First-principles data

* MgCrO<sub>4</sub> (magnesium chromate(VI)) (I4<sub>1</sub>/amd): PBEsol static dielectric constant 22.6
* PbSn<sub>4</sub>Te<sub>5</sub> (R-3m): LDA volume 30.7 Å³ per atom
* CsNa<sub>2</sub>SbSe<sub>2</sub>S<sub>2</sub> (Fmm2): r2SCAN calculated band gap 2.30 eV
* ordered Ru<sub>5</sub>Si<sub>0.5</sub>Ge<sub>0.5</sub> (C2/m): LDA density of states within about 0.4 eV of the Fermi level 1.057 states/eV per atom
* MgCu<sub>2</sub>SbS<sub>4</sub> (I-42m): PET-OMat-S (machine-learned potential) lowest optical phonon at the zone centre (negative if imaginary) 57.42 cm⁻¹
* ZrV2S4Se2 (P-3m1): r2SCAN+rVV10 volume 20.4 Å³ per atom
* Sn<sub>2</sub>TeSe<sub>6</sub> (P-31m): r2SCAN+D3(BJ) electron effective mass 0.43 electron masses
* YSc<sub>2</sub>InN (P4/mmm): HSE06 (remark: without LO-TO splitting) highest zone-center phonon 476 cm⁻¹
* alpha-elemental tin (Fd-3m), +2% isotropic strain within the (111) plane: PBEsol density of states within about 0.2 eV of the Fermi level 0.089 states/eV per atom, energy relative to the unstrained cell 6.445 meV/atom, mean in-plane stress, positive in tension 1.594 GPa
* MgLuPt<sub>2</sub>Al<sub>2</sub> (P-3m1), same cell size and shape as MgLaPt<sub>2</sub>Al<sub>2</sub>: HSE06 density of states within about 0.2 eV of the Fermi level 0.403 states/eV per atom
* ScZrAl<sub>4</sub> (F-43m): LDA volume 17.0 Å³ per atom
* tetragonal SrCuO<sub>2</sub>, -1.6% isotropic strain within the (001) plane: LDA calculated band gap 0.00 eV; vs experiment: unstrained SrCuO2 (phase not stated): optical gap = 1.8 eV (charge-transfer gap)
* TaNi<sub>5</sub> (P-62m), [0001] axis strained uniaxially by -1.5%: r2SCAN volume 11.4 Å³ per atom
* ordered Mg<sub>0.5</sub>Zn<sub>0.5</sub>Se (R-3m), -1% isotropic strain within the (0001) plane: AM05 energy relative to the unstrained cell 2.161 meV/atom, mean in-plane stress, positive in tension -1.510 GPa
* MgTaRh<sub>2</sub> (Fm-3m): SG4 density of states within about 0.2 eV of the Fermi level 0.748 states/eV per atom, mean Fermi velocity 3.111 10⁵ m/s
* Mg<sub>2</sub>IrAl<sub>3</sub> (P6<sub>3</sub>/mmc): HSE06 (remark: doubtful: it includes the strain energy of another functional's geometry) formation energy -0.51 eV per atom
* InBPSb (R3m): HSE06 formation energy 0.23 eV per atom
* rhombohedral germanium monotelluride, pressurized to 1 GPa: BLYP calculated smallest direct gap 0.788 eV
* TiV<sub>2</sub>N (P4/nmm): SevenNet-l3i5 (machine-learned potential) formation energy -0.87 eV per atom
* Ti<sub>2</sub>Fe<sub>3</sub>P<sub>2</sub> (R3m): PET-OMat-S (machine-learned potential) lowest optical phonon at the zone centre (negative if imaginary) 175.8 cm⁻¹
* LaPtIn<sub>3</sub> (I4mm): optB88-vdW (remark: without LO-TO splitting) highest zone-center phonon 184 cm⁻¹
* ScRuCo<sub>2</sub>C (P4/mmm), -1% isotropic strain within the (001) plane: PET-OMat-S (machine-learned potential) energy relative to the unstrained cell 3.206 meV/atom, mean in-plane stress, positive in tension -4.371 GPa
* K<sub>2</sub>SCl<sub>6</sub> (C2/m): PBEsol calculated smallest direct gap 2.269 eV
* TiIrBi (F-43m): PBEsol volume 20.2 Å³ per atom
* TeSe2 (C2), -2.25% biaxial strain in the (010) plane, other dimensions held: LDA (remark: doubtful: it relaxed to a cell whose proportions differ from the given one's by over 8%) energy relative to the unstrained cell 11.15 meV/atom, mean in-plane stress, positive in tension -3.228 GPa
* Nb<sub>3</sub>Mo<sub>2</sub>Rh (P4/mmm): PET-OMAD-S (machine-learned potential) bulk modulus 208 GPa
* powellite (calcium molybdenum oxide): PBE0 calculated band gap 5.62 eV; vs experiment: band gap = 4.5 eV (tetragonal scheelite, single crystal, optical absorption)
* NbW<sub>2</sub>TiC<sub>4</sub> (Cmm2): r2SCAN calculated band gap 0.00 eV
* PtNiCu<sub>6</sub> (P4/mmm): MACE-MPA-0 (machine-learned potential) formation energy -0.06 eV per atom
* MgB<sub>2</sub>GeO<sub>6</sub> (R-3), +1.5% isotropic strain within the (11-20) plane: LDA calculated smallest direct gap 4.482 eV
* Sc2Hf2O7 (C2/m): PBEsol volume 14.3 Å³ per atom
* Rh<sub>2</sub>PdAl (P4/mmm), same cell size and shape as Rh<sub>2</sub>CuAl: r2SCAN density of states within about 0.2 eV of the Fermi level 0.831 states/eV per atom, mean Fermi velocity 3.280 10⁵ m/s